Simulation summary

[DFT-LDA] NaLiO in P4/nmm, no. 129: average volume per atom = 9.5 Å3/atom
[PBE+D3(BJ)] Hf3S4Se2 in P-3m1: average volume per atom = 22.4 Å3/atom
[DFT (PBEsol)] TlI-type silver(I) chloride in Cmcm, no. 63 (remark: doubtful: it relaxed to a cell whose proportions differ from the given one's by over 8%): average volume per atom = 19.0 Å3/atom; vs experiment: AgCl (Fm-3m): volume 21.33 Å³/atom (diffraction)
[rVV10] AlBNP in P-6m2: average volume per atom = 16.2 Å3/atom
[DFT (PBE)] titanium monosilicide in Cmmm, no. 65: average volume per atom = 14.7 Å3/atom
[EAM (force field)] CuAg2Co in Pmm2, no. 25, (001) in-plane biaxial strain of -3%: average volume per atom = 14.3 Å3/atom
[DFT (PBEsol)] Ni3Cu4 in I4/mmm, at 8 GPa: average volume per atom = 10.5 Å3/atom
[PBE+D2] SrGeN2 in P4/nmm: average volume per atom = 14.0 Å3/atom
[DFT-LDA] NbTiCSi in R3m, no. 160: average volume per atom = 13.1 Å3/atom
[PBE+D3(BJ)] Bi2Te3 in R-3m: average volume per atom = 33.6 Å3/atom; vs experiment: volume 33.95 Å³/atom (diffraction)
[DFT (PBE)] AlV4Se8 in F-43m, no. 216: average volume per atom = 20.6 Å3/atom
[PW91] NbZrHfN3 in P3m1, no. 156: average volume per atom = 11.6 Å3/atom